How well do first-principles methods describe ZnH3CPO4 (R-3)?

Volume
- calculated, r²SCAN: 9.59 Å³/atom
- calculated, r2SCAN+rVV10: 9.31 Å³/atom
- lab: 9.55 Å³/atom (296 K, diffraction)